SrTiO2 (R3m, no. 160) was studied in PBEsol (remark: doubtful), where its heat of formation equals -2.33 eV per atom.
Ag2GeWSe6 (R3, no. 146) was studied in PET-OMat-S (machine-learned potential), where its min. optical phonon freq. at Γ (imag. as negative) equals 30.90 cm-1.
Within SevenNet-l3i5 (machine-learned potential), ordered Mg0.5Zn0.5O (P3m1, no. 156) is found to have a heat of formation of -2.04 eV per atom.
Within PET-MAD-S 1.6 (machine-learned potential), simple cubic Ge is found to have a cell volume per atom of 19.1 Å3/atom. In experiments on Ge (Fd-3m), the volume is 22.63 Å³/atom (298 K, diffraction).